formula & space group & system & experiment & theory & result \\
\hline
SrNbO3 & I4/mcm & neutral Nb vacancy, 30-atom cell & - & GGA-PBEsol & DOS within ~0.4 eV of EF 0.107 states/eV per atom \\
D022 VPt3 & I4/mmm & - & saturation moment per atom 0.025 μB (4.2 K, high-field magnetization to 150 kOe) & r²SCAN & magnetic moment per atom 0.2 Bohr magnetons per atom \\
La3YAu4Ge4 & C2/m & - & - & PET-OMAD-S (machine-learned potential) & G_VRH 38.42 GPa; Hill Young's modulus EH 100.4 GPa; maximum zone-centre phonon frequency ω_max of the modelled cell 205.5 1/cm; mixing energy relative to LaAuGe and YAuGe in the P63/mmc structure 0.625 meV atom⁻¹; Poisson's ratio from the Hill-averaged bulk and shear moduli 0.306; vL (polycrystal) 3.759 km/s \\
tetragonal Y₂ScCu₃ & P4/mmm & - & - & r²SCAN+rVV10 & DOS within ~0.4 eV of EF 0.665 states/eV per atom \\
rhombohedral Co₂PdNi₂(10-11) & R-3m & 8.8 Å film & - & GGA-PBEsol & surface energy σ 2.4 J/m² \\
orthorhombic Sc₃Ni₃Li₂ZnAl₃ & Imm2 & - & - & PET-OMat-S (machine-learned potential) & G_VRH 43.85 GPa; Hill Young's modulus EH 113.7 GPa; maximum zone-centre phonon frequency ω_max of the modelled cell 427.8 1/cm; mixing energy relative to ScNiZnAl and ScNiLiAl in the F-43m structure -10.26 meV atom⁻¹; Poisson's ratio from the Hill-averaged bulk and shear moduli 0.297; vL (polycrystal) 5.868 km/s \\
hexagonal germanium carbide & P-6m2 & Si-for-Ge substitution (SiGe) (3-fold site), 1 in 16 & - & HSE & theoretical width of the largest electronic gap close to EF 1.172 eV; theoretical energy separation between the highest filled and lowest empty states 1.172 eV \\
monoclinic Tl₃In₂I₅(110) & C2/m & 9.2 Å film & - & r²SCAN & conduction band minimum below the vacuum level 2.9 eV \\